Computed values

compound	space group	case	theory	calculated band gap [eV]	experimental value
Sr6Bi3IBr2	C2/m	+4.5% biaxial strain in the (001) plane, other dimensions held	HSE06	1.35	-
ordered Ga0.8Al0.2N	R3m	-	HSE06	3.37	Ga0.8Al0.2N (alloy, P63mc): band gap = 3.81 eV (film, photoluminescence peak)